Computed values

TiCo₅In₂N₂ (space group I4/mmm) by DFT-PBEsol -> net spin moment 0.49 μ_B/atom
NiCu₂, slab model of the (111) surface, ~13 Å thick, outermost Cu replaced by Pt by DFT-PBE -> net spin moment 0.19 μ_B/atom
Heusler TiCo₂Sn (space group Fm3̄m), (110) slab, film thickness 8.5 Å by DFT-r2SCAN (remark: doubtful) -> net spin moment 0.30 μ_B/atom
ZrVAs₂Cl₂ (space group Pm), two-dimensional (2D) nanosheet, 1-layer by DFT (LDA) -> net spin moment 0.13 μ_B/atom
wolframite nickel tungsten oxide, (001) slab, film thickness 7.4 Å by PBE+U -> net spin moment 0.33 μ_B/atom
Co₃Cu₃Sn₂ (space group Pmm2) by DFT-PBEsol -> net spin moment 0.30 μ_B/atom
HfTi2VO8 (space group Pm) by DFT-PBEsol -> net spin moment 0.08 μ_B/atom
VAg3 (space group Pm-3m), (111) surface, 7.2 Å film by DFT (LDA) -> net spin moment 0.86 μ_B/atom
manganese monophosphide (MnP) (space group Pnma), (100) slab, film thickness 10.3 Å by DFT-PBEsol -> net spin moment 0.77 μ_B/atom
Ti₃CuAl₂ (space group P2/m), (001) slab, film thickness 6.8 Å by DFT-PBEsol -> net spin moment 0.00 μ_B/atom
MnVO4 (space group Cmmm), (100) surface, 12.6 Å film by RPBE -> net spin moment 0.67 μ_B/atom
rutile manganous fluoride, (001) slab, film thickness 9.9 Å by PBEsol+U (remark: not the ground state) -> net spin moment 1.67 μ_B/atom
Heusler MnCo₂Si by DFT-PBEsol -> net spin moment 1.25 μ_B/atom; vs experiment: saturation moment per atom = 1.24 μB (L2_1)
Fe2CoNi (space group P4/mmm) by WC -> net spin moment 1.98 μ_B/atom
LiAgReI₆ (space group R3) by DFT-r2SCAN -> net spin moment 0.33 μ_B/atom
MgMnGe (space group P4/nmm), (100) slab, film thickness 9.7 Å by DFT-PBE -> net spin moment 0.80 μ_B/atom
Cs₂MnH₃F₃ (space group Fmm2) by DFT-PBE -> net spin moment 0.33 μ_B/atom
Hf₃CrN₄ (space group P4/mmm) by SCAN -> net spin moment 0.36 μ_B/atom
NbV2SnO8 (space group Immm) by DFT-PBEsol -> net spin moment 0.25 μ_B/atom
MnFeGe₂ (space group P2₁), (001) slab, film thickness 4.7 Å by DFT-PBE -> net spin moment 1.19 μ_B/atom
MnNiTe₂ (space group R3̄m) by AM05 (remark: doubtful) -> net spin moment 0.82 μ_B/atom
L12 Ni₃Fe (space group Pm3̄m), (111) slab, film thickness 6.1 Å by DFT (LDA) -> net spin moment 1.22 μ_B/atom
L12 Fe3Pd (space group Pm-3m) by r2SCAN+rVV10 -> net spin moment 2.25 μ_B/atom
rhombohedral chromic bromide, two-dimensional (2D) nanosheet, 2 layers thick by DFT-PBEsol -> net spin moment 0.75 μ_B/atom
FeMoSi₂ (space group P2₁) by PW91 -> net spin moment 0.19 μ_B/atom
HfTaTi2O8 (space group C2/m) by DFT-r2SCAN -> net spin moment 0.08 μ_B/atom
MnBi₂Te₄ (space group R3̄m), two-dimensional (2D) nanosheet, 2 layers thick by r2SCAN+D3(BJ) -> net spin moment 0.71 μ_B/atom
Mn₃Fe₄ (space group R3̄m), (0001) slab, film thickness 11.2 Å by DFT-PBEsol (remark: doubtful) -> net spin moment 1.01 μ_B/atom
manganese(II) selenite (MnSeO₃) (space group Pnma) by DFT (LDA) (remark: not the ground state) -> net spin moment 1.00 μ_B/atom
CoPt (space group R3̄m), (112̄0) slab, film thickness 8.0 Å by DFT-r2SCAN -> net spin moment 1.21 μ_B/atom
Ni2O3 (space group R-3c), (0001) surface, 6.6 Å film by DFT-HSE06 -> net spin moment 0.40 μ_B/atom
Mn₃As₂ (space group C2/m) by DFT-PBEsol -> net spin moment 1.13 μ_B/atom; vs experiment: net moment = 0.198 μB/atom (in a field of 10 kOe, at a low temperature, by magnetometry, on a powder)